Calculations on neutral hydrogen at an interstitial site (Hᵢ) in Sc₂PBi (R3̄m) (28-atom simulation cell) with GGA-PBEsol yield a density of states within about 0.4 eV of the Fermi level of 0.506 states/eV per atom.

With r²SCAN, we obtain for strontium substituting for gadolinium (Sr_{Gd}) in zircon GdVO₄ (1/6 substitution) a substitution energy of 4.59 eV.

Calculations on the (010) surface of K2PdS2 (Cmc21) (5.7 Å film) with AM05 yield an ionization potential of 2.30 eV.

Calculations on Cs4K4Te3Se (I4mm) with r²SCAN yield a formation energy of -1.25 eV per atom.

With HSE, we obtain for Ca₄As₂BrI (R3̄m) a volume of 30.0 Å³ per atom.

With MACE-MPA-0 (machine-learned potential), we obtain for VCrFe₅ (I4mm) a volume of 12.0 Å³ per atom.

With GGA-PBEsol, we obtain for the MgNbPt₂ (110) surface (P4/mmm) (8.1 Å thin film) a density of states within about 0.2 eV of the Fermi level of 0.771 states/eV per atom.

Calculations on Ru3RhAl4 (P4/mmm) with rev-vdW-DF2 (remark: doubtful: it includes the strain energy of another functional's geometry) yield a formation energy of -0.72 eV per atom.

Calculations on the (001) surface of ZrBi (P4/nmm) (12.5 Å film) with rMS-RPBEl yield a work function of 4.22 eV.

Calculations on oxygen substituting for nitrogen (O_{N}) in Na₃N (Pm3̄m) (1/8 substitution) with HSE (remark: doubtful: it includes the strain energy of another functional's geometry) yield a substitution energy of -4.80 eV.

With GGA-PBEsol, we obtain for the Pb₂HgS₃ (010) surface (C2/m) (14.8 Å thin film) an ionization potential of 4.64 eV.

With r²SCAN-L, we obtain for PtHg4Cu3 (Pmmm) a density of states within about 0.4 eV of the Fermi level of 0.297 states/eV per atom.

Calculations on MgCd₂HgSe₄ (I4̄2m) with GGA-PBEsol yield a volume of 27.8 Å³ per atom.

Calculations on the YIrGa (001) surface (Pnma) (3.8 Å thin film) with r²SCAN (remark: doubtful) yield a density of states within about 0.2 eV of the Fermi level of 0.486 states/eV per atom.

Calculations on palladium substituting for calcium (Pd_{Ca}) in scheelite-type CaMoO₄ (I4₁/a) (1/4 substitution) with HSE yield a lattice constant a of 5.202 Å, a lattice constant c of 11.57 Å, a mean distance from the doped site to its 8 nearest neighbours of 2.494 Å and a change in volume per atom of -0.559 %.

Calculations on the VNi₂Al (110) surface (P4/mmm) (9.3 Å thin film) with r²SCAN (remark: doubtful: the cells may be in different spin or electronic states, so their differences needn't come from the stated change) yield a density of states within about 0.2 eV of the Fermi level of 0.799 states/eV per atom.

With rev-vdW-DF2, we obtain for the V₈Au (110) surface (I4/mmm) (12.5 Å thin film) a work function of 4.74 eV.

With BLYP, we obtain for the Nb₂VAu₂ (001) surface (I4/mmm) (22.8 Å thin film) a calculated band gap of 0.00 eV.

With LDA, we obtain for Mn₃N₂ (R3̄c) a net magnetic moment of 0.99 μB per atom.

Calculations on a neutral Sr vacancy in Sr2FeNbO6 (P21/c) (40-atom cell) with HSE (remark: not the ground state) yield a calculated gap between filled and empty levels of 0.000 eV.

With r²SCAN, we obtain for the Pt₅Ag₆ (001) surface (C2/m) (13.3 Å thin film) a calculated band gap of 0.00 eV.

With HSE, we obtain for In substituting for V (site 1 of 3) in HfV3O8 (Pmmm) (1 in 9) (remark: doubtful: it includes the strain energy of another functional's geometry) a substitution energy of 4.54 eV.

Calculations on Pt₃Al (Pm3̄m) with r²SCAN yield a lattice constant a of 3.889 Å, a density of 17.28 g/cm³, a mean distance to the nearest neighbour of 2.750 Å and a shortest distance between two atoms of 2.750 Å. Experiment gives Pt3Al (Pm-3m) a = 3.877 Å (L1_2). Experiment gives Pt3Al (phase not stated) a density of 17.453 g/cm³ (X-ray).

With r²SCAN+D3(BJ), we obtain for Hf5S6Se4 (C2/m) a volume of 23.6 Å³ per atom.

With PET-MAD-S 1.6 (machine-learned potential), we obtain for the Cs₂AgAuTe₂ (112̄0) surface (P6̄m2) (7.1 Å thin film) a surface energy of 0.21 J/m².

Calculations on MgVO₃ (Cmcm) with r²SCAN yield a volume of 13.9 Å³ per atom. When MgVO3 (Cmmm) is measured, the volume is 13.88 Å³/atom (diffraction).

With rev-vdW-DF2, we obtain for a neutral gold-on-zinc antisite (Au_{Zn}) (5-fold site) in Ba₂Au₄Zn₃Ga (P4̄m2) (30-atom simulation cell) a density of states within about 0.4 eV of the Fermi level of 0.454 states/eV per atom.

Calculations on the Pb₂SeO₄F₂ (001) surface (C2/c) (8.3 Å thin film) with HSE yield an ionization potential of 7.12 eV.

With HSE, we obtain for the Zr₈Cu (001) surface (I4/mmm) (8.4 Å thin film) a work function of 3.49 eV.

With r²SCAN, we obtain for Ga₃AlN₂As₂ (Cm) a lattice constant a of 13.47 Å, a lattice constant b of 3.547 Å, a lattice constant c of 6.186 Å, a density of 5.236 g/cm³, a mean distance to the nearest neighbour of 2.082 Å and a β of the conventional cell of 117.3 °.

Calculations on gallium substituting for lead (Ga_{Pb}) in Rb₂PbO₃ (Pnma) (1/4 substitution) with DD-RSH-CAM yield a calculated gap between filled and empty levels of 3.799 eV, a net spin moment of the cell of 1 μB and a largest spin moment on one atom of 0.850 μB.

With HSE, we obtain for antimony substituting for magnesium (Sb_{Mg}) (4-fold site) in ordered inverse spinel Mg₂TiO₄ (1/8 substitution) a calculated widest gap near the Fermi level of 1.684 eV, a calculated gap between filled and empty levels of 1.594 eV, a net spin moment of the cell of 1 μB and a largest spin moment on one atom of 0.442 μB.